crystal & symmetry & case & measured & method & result \\
\hline
(0001) S1 Tl2 surface & P6₃/mmc & - & - & r²SCAN+rVV10 & specific surface energy 0.15 J m⁻² \\
(011) Hf2 N1 Zn1 surface & Cmcm & - & - & r2SCAN meta-GGA & E_vac − EF 3.78 eV \\
Ga1 Mn2 O6 & Pnma & neutral V_O, O-rich & - & r2SCAN meta-GGA & defect formation energy -0.03 eV \\
Ge2 Sm1 Th1 & Cmcm & - & - & r2SCAN meta-GGA & enthalpy of formation -0.93 eV atom⁻¹ \\
As4 Ga2 Si1 Zn1 & I4̄2m & - & - & r2SCAN meta-GGA & r2SCAN high-frequency relative permittivity 11.27 \\
Ga1 In3 Se3 & Pnnm & - & - & HSE06 hybrid DFT & average volume per atom 27.7 Å³ per atom \\
thenardite (Na₂SO₄) & Fddd & - & volume = 12.67 Å³/atom (diffraction) & r²SCAN+rVV10 & average volume per atom 12.1 Å³ per atom \\
Mn₂ZrF₈·6H₂O & C2/c & - & - & r²SCAN+U+rVV10 & mass per unit volume 2.93 g/cm^3; signed distance to the hull of all other phases (positive above) -7 meV atom⁻¹ \\